Simulation summary

r2SCAN+rVV10 gives Ge6AsTe6Br3(0001) in R3m (remark: may be polar) an E_surf of 0.16 J/m^2.
r2SCAN gives AlMn3LaN4 in P-1 a formation enthalpy of -0.99 eV atom⁻¹.
r2SCAN predicts that FeHf in Cmcm has a maximum atomic magnetic moment μ_max of 2.35 Bohr magnetons, a volume magnetization μ0M of 0.00 T, an abs((N_↑ − N_↓)/(N_↑ + N_↓)) at EF of 0.00 % and a min(E_non-FM) − EFM of -30 meV per magnetic atom.
r2SCAN+rVV10 gives RuAu2Se3 in Pm a magnetic moment per atom of 0.01 μ_B/atom.
r2SCAN gives Ga5Ge2 in Cm a magnetic moment per atom of 0.00 μ_B/atom.
PBEsol gives Pd5Te in P6322 a rigidity modulus of 29 GPa and a Young's modulus of elasticity of 81 GPa.
derived from r2SCAN and from the RPA on formation and cohesion (on r2SCAN's orbitals) predicts that Zr2(CN2)N2 in P21/c has a discrepancy in energy of formation between the random-phase approximation and the exchange-correlation functional of 0.17 eV atom⁻¹.
r2SCAN predicts that CoFe2 in I4/mmm has a V/N of 11.5 Å3/atom.
r2SCAN predicts that HfBaTe2 in Pm has a magnetic moment per atom of 0.00 μ_B/atom.
r2SCAN predicts that Pd2Nb4Ca in P-1 has a density of 8.03 g/cm³, a formation energy ΔEcp relative to the most competing phases of 62 meV/atom, a cohesive energy (E_coh) of 5.40 eV atom⁻¹ and a DOS(EF) of 0.95 per eV per atom.
r2SCAN predicts that Sn4Ba3Ge2 in P3m1 has a V/N of 33.3 Å3/atom.
r2SCAN predicts that WNa4Se4S in Pna21 has a density of 3.78 g/cm³, a formation energy ΔEcp relative to the most competing phases of 40 meV/atom and a cohesive energy (E_coh) of 3.50 eV atom⁻¹.
r2SCAN predicts that the (100) surface of Fe2CoPd in Fm-3m has an E_surf of 2.13 J/m^2.
r2SCAN+U predicts that NiCu3O4 in P-1 has a density of 6.62 g/cm³ and a formation energy ΔEcp relative to the most competing phases of 47 meV/atom.
AFQMC on the volume (with the RPA's size correction) predicts that brownmillerite Al2Ca2O5 has an AFQMC bulk modulus of 152 GPa, a volume from auxiliary-field quantum Monte Carlo of 11.34 Å3/atom and an auxiliary-field quantum Monte Carlo correction to the volume of 0.5 %.
r2SCAN predicts that NbCo2SrN3 in P21/c has a V/N of 13.8 Å3/atom.
r2SCAN+U gives ScFeCaO4 in Pnma a V/N of 11.3 Å3/atom.
r2SCAN predicts that Cd3Cr9TeS15 in Pm has a V/N of 19.6 Å3/atom.
r2SCAN predicts that NiCr3B6 in Amm2 has a V/N of 8.0 Å3/atom.
the learned potential PET-OMATPES, at its own relaxed structure and not DFT's predicts that TiCeGe3 in Pbcm has a MLIP-relaxed volume of 20.64 Å3/atom, a MLIP formation energy (MLIP-relaxed structures) of -0.517 eV atom⁻¹ and a ΔE_MLIP vs. competing phases (all phases MLIP-relaxed) of 213 meV/atom.
r2SCAN+rVV10 predicts that AuSbO in P21/m has a density of 9.73 g/cm³, a formation energy ΔEcp relative to the most competing phases of 49 meV/atom, a cohesive energy (E_coh) of 3.92 eV atom⁻¹ and a DOS(EF) of 0.16 per eV per atom.
In experiments on NO2 (P21/c), the volume is 13.54 Å³/atom (228 K, diffraction). the learned potential PET-MAD, at its own relaxed structure and not DFT's predicts that NO2 in Pbca has a MLIP-relaxed volume of 14.39 Å3/atom, a MLIP formation energy (MLIP-relaxed structures) of -0.170 eV atom⁻¹ and a ΔE_MLIP vs. competing phases (all phases MLIP-relaxed) of 7 meV/atom.
r2SCAN+rVV10 gives Cu2P2O7 in C2/c a calculated bandgap energy of 1.67 eV.
HSE06 gives Fe2SiO4 in Fddd a calculated direct band gap of 2.39 eV.